With GGA-PBEsol, we obtain for BaSO<sub>4</sub> (space group Cmcm) a static dielectric constant of 7. Experimentally, BaSO4 (barite, Pnma) has a static permittivity of 12.6 (single crystal, principal axis 2).

With GGA-PBEsol, we obtain for Th<sub>2</sub>N<sub>2</sub>S (space group I4/mmm) a static dielectric constant of 80.

Calculations on InSbSe<sub>2</sub>Te (space group R3m) with PBE+D3(BJ) (remark: doubtful) yield a static dielectric constant of 62.

With r²SCAN, we obtain for marcasite-type OsP<sub>2</sub> (remark: doubtful) a static dielectric constant of 27.

With PBE+D3(BJ), we obtain for MgF2 (space group P-3m1) a static dielectric constant of 4. As measured, MgF2 (phase not stated) has a static permittivity of 5.5 (at radar frequencies).

Calculations on Ga2AlPAs2 (space group Imm2) (+1% biaxial strain in the (001) plane) with GGA-PBE (remark: doubtful) yield a static dielectric constant of 14.

Calculations on CdGeO<sub>3</sub> (space group R-3c) ((0001) plane strained biaxially by +1%) with GGA-PBEsol (remark: doubtful) yield a static dielectric constant of 47.

Calculations on MgZnO2 (space group P3m1) (-1% biaxial strain in the (10-10) plane) with GGA-PBE yield a static dielectric constant of 8.

Calculations on GeS<sub>2</sub> (space group P4<sub>2</sub>/nmc) ((001) plane strained biaxially by -1.5%) with PBE+D3(BJ) yield a static dielectric constant of 9.

Calculations on cubic BN ((111) plane strained biaxially by +1.5%) with GGA-PBEsol yield a static dielectric constant of 7. In the lab, unstrained BN (F-43m) shows a static permittivity of 7.1 (300 K, infrared reflectivity).

Calculations on Al<sub>2</sub>S<sub>3</sub> (space group R-3c) ((0001) plane strained biaxially by -3%) with GGA-PBE yield a static dielectric constant of 15.

Calculations on ScInAlN<sub>3</sub> (space group C2/m) with GGA-PBEsol yield a static dielectric constant of 35.